Simulation summary

Calculations on InLaSe$_{2}$ [#6] with PET-OMat-S (machine-learned potential) yield a VRH shear modulus G of 29.53 GPa, a Hill Young's modulus E$_{H}$ of 74.96 GPa, an ω$_{max}$(Γ) of the simulation cell of 183.6 cm⁻¹, a Poisson's ratio (Voigt–Reuss–Hill average) of 0.269, a polycrystalline longitudinal elastic wave velocity v$_{l}$ of 3.832 km s⁻¹ and a S-wave velocity of the polycrystalline material of 2.154 km s⁻¹. Calculations on Ag$_{2}$BaSbZn [#44] with PET-MAD-S 1.6 (machine-learned potential) yield a VRH shear modulus G of 18.04 GPa, a Hill Young's modulus E$_{H}$ of 48.32 GPa, a Poisson's ratio (Voigt–Reuss–Hill average) of 0.340, a polycrystalline longitudinal elastic wave velocity v$_{l}$ of 3.216 km s⁻¹, a S-wave velocity of the polycrystalline material of 1.585 km s⁻¹ and a Debye temperature from elastic constants of 181.2 K. With PET-OMat-S (machine-learned potential), we obtain for CsMg3ZnBiAs2 [Pmm2] a VRH shear modulus G of 12.52 GPa, a Hill Young's modulus E$_{H}$ of 31.48 GPa, a Poisson's ratio (Voigt–Reuss–Hill average) of 0.257, a polycrystalline longitudinal elastic wave velocity v$_{l}$ of 2.927 km s⁻¹, a S-wave velocity of the polycrystalline material of 1.673 km s⁻¹ and a Debye temperature from elastic constants of 179.7 K. With MACE-MPA-0 (machine-learned potential), we obtain for Au$_{3}$Co$_{2}$Cu$_{3}$ [#10] a VRH shear modulus G of 38.23 GPa, a Hill Young's modulus E$_{H}$ of 105.2 GPa, a Poisson's ratio (Voigt–Reuss–Hill average) of 0.376, a polycrystalline longitudinal elastic wave velocity v$_{l}$ of 3.838 km s⁻¹, a S-wave velocity of the polycrystalline material of 1.711 km s⁻¹ and a Debye temperature from elastic constants of 236.8 K. Calculations on V5Ru3 [P4/mmm] with PET-OMAD-S (machine-learned potential) yield a VRH shear modulus G of 95.40 GPa, a Hill Young's modulus E$_{H}$ of 252.3 GPa, a C$_{11}$ of 361.0 GPa, a C$_{12}$ of 172.0 GPa, a C$_{13}$ of 178.5 GPa and a C$_{33}$ of 351.7 GPa. With SevenNet-0 (machine-learned potential), we obtain for Cs$_{2}$NaP [#194] a VRH shear modulus G of 7.18 GPa, a Hill Young's modulus E$_{H}$ of 18.81 GPa, a C$_{11}$ of 22.35 GPa, a C$_{12}$ of 11.68 GPa, a C$_{13}$ of 13.33 GPa and a C$_{33}$ of 29.45 GPa. With SevenNet-l3i5 (machine-learned potential), we obtain for Ga$_{2}$PdPtV$_{2}$ [#187] (remark: not the ground state) a VRH shear modulus G of 14.08 GPa, a Hill Young's modulus E$_{H}$ of 41.20 GPa, a C$_{11}$ of 233.3 GPa, a C$_{12}$ of 232.3 GPa, a C$_{13}$ of 119.4 GPa and a C$_{33}$ of 266.9 GPa. With MACE-MPA-0 (machine-learned potential), we obtain for MgIr2O6 [Cmmm] a VRH shear modulus G of 64.73 GPa, a Hill Young's modulus E$_{H}$ of 172.8 GPa, a total energy with respect to the P42/mnm-ordered phase of 17.38 meV/atom, a Poisson's ratio (Voigt–Reuss–Hill average) of 0.334, a polycrystalline longitudinal elastic wave velocity v$_{l}$ of 5.570 km s⁻¹ and a S-wave velocity of the polycrystalline material of 2.779 km s⁻¹. With DFT (r2SCAN), we obtain for Pb2SnS3 [Immm] (started as Immm) a VRH shear modulus G of 32.47 GPa, a Hill Young's modulus E$_{H}$ of 82.05 GPa, a Poisson's ratio (Voigt–Reuss–Hill average) of 0.263, a polycrystalline longitudinal elastic wave velocity v$_{l}$ of 3.883 km s⁻¹ and a S-wave velocity of the polycrystalline material of 2.201 km s⁻¹. With DFT (PBEsol), we obtain for Al$_{5}$As$_{2}$InNP$_{3}$ [#6] a VRH shear modulus G of 40.70 GPa, a Hill Young's modulus E$_{H}$ of 104.9 GPa, a Poisson's ratio (Voigt–Reuss–Hill average) of 0.288, an estimated Vickers hardness (empirical correlation) of 6.146 GPa, a polycrystalline longitudinal elastic wave velocity v$_{l}$ of 6.258 km s⁻¹ and a S-wave velocity of the polycrystalline material of 3.412 km s⁻¹. With SevenNet-l3i5 (machine-learned potential), we obtain for YInIr2O7 [Imma] a VRH shear modulus G of 78.39 GPa, a Hill Young's modulus E$_{H}$ of 206.8 GPa, a Poisson's ratio (Voigt–Reuss–Hill average) of 0.319, a polycrystalline longitudinal elastic wave velocity v$_{l}$ of 5.796 km s⁻¹, a S-wave velocity of the polycrystalline material of 2.988 km s⁻¹ and a Debye temperature from elastic constants of 434.6 K. Calculations on CrPbPt$_{6}$ [#123] with MACE-MPA-0 (machine-learned potential) yield a VRH shear modulus G of 51.29 GPa, a Hill Young's modulus E$_{H}$ of 141.8 GPa, a C$_{11}$ of 262.8 GPa, a C$_{12}$ of 172.7 GPa, a C$_{13}$ of 171.2 GPa and a C$_{33}$ of 254.3 GPa. Calculations on alpha-cristobalite O$_{2}$Si with DFT (r2SCAN) yield a VRH shear modulus G of 42.55 GPa, a Hill Young's modulus E$_{H}$ of 65.07 GPa, a C$_{11}$ of 57.93 GPa, a C$_{12}$ of 4.51 GPa and a C$_{13}$ of -8.94 GPa. In the lab, O2Si (P41212) shows a shear modulus of 39.1 GPa (α-cristobalite, 298 K, isotropic average), a Young's modulus of 65 GPa (low cristobalite, 296 K), a C11 of 59.4 GPa (single crystal, Brillouin scattering), a C12 of 3.8 GPa (single crystal, Brillouin scattering) and a C13 of -4.4 GPa (Brillouin scattering). With PET-MAD-S 1.6 (machine-learned potential), we obtain for AgNaSc$_{2}$Te$_{4}$ [#46] a VRH shear modulus G of 21.86 GPa, a Hill Young's modulus E$_{H}$ of 56.60 GPa, a Poisson's ratio (Voigt–Reuss–Hill average) of 0.295, a polycrystalline longitudinal elastic wave velocity v$_{l}$ of 3.712 km s⁻¹, a S-wave velocity of the polycrystalline material of 2.003 km s⁻¹ and a Debye temperature from elastic constants of 219.6 K. With PET-OMat-S (machine-learned potential), we obtain for CoNi4Ru3 [Cmm2] a VRH shear modulus G of 106.4 GPa, a Hill Young's modulus E$_{H}$ of 273.4 GPa, a Poisson's ratio (Voigt–Reuss–Hill average) of 0.284, a polycrystalline longitudinal elastic wave velocity v$_{l}$ of 5.840 km s⁻¹, a S-wave velocity of the polycrystalline material of 3.205 km s⁻¹ and a Debye temperature from elastic constants of 465.2 K. With SevenNet-l3i5 (machine-learned potential), we obtain for Hf6ZrTiN2 [P4/mmm] a VRH shear modulus G of 32.54 GPa, a Hill Young's modulus E$_{H}$ of 89.67 GPa, a C$_{11}$ of 182.5 GPa, a C$_{12}$ of 91.28 GPa, a C$_{13}$ of 93.01 GPa and a C$_{33}$ of 184.0 GPa.